DFT results

r2SCAN gives CrSi in P213 (no spin) a volume of 11.8 Å³/atom. When CrSi (P213) is measured, the volume is 12.33 Å³/atom (diffraction).
r2SCAN+rVV10 gives kotulskite (PdTe) in P6_3/mmc a volume of 21.4 Å³/atom. When it is measured, the volume is 21.17 Å³/atom (diffraction).